Calculated properties

sphalerite ZnTe(110) surface, d_slab = 10.9 Å
functional: DFT (PBE)
ionisation energy: 5.19 eV
measured: ionisation energy = 5.75 eV ((110) face)

B3 AlSb
functional: vdW-DF-C09
remark: doubtful: it includes the strain energy of another functional's geometry
ΔEf: -0.14 eV/atom
measured: formation enthalpy = -50.2 kJ/mol

ZrSi₂, film, in (001) orientation,, ≈9 Å thick, Zr → Ta substitution at the outermost Zr sites
functional: DFT (PBEsol)
electron work function: 4.55 eV

Sn₂Si₂Ge₃C (#160)
functional: PET-OMAD-S (machine-learned potential)
elastic stiffness constant C44: 31.48 GPa
ω_max(Γ) of the simulation cell: 712.7 1/cm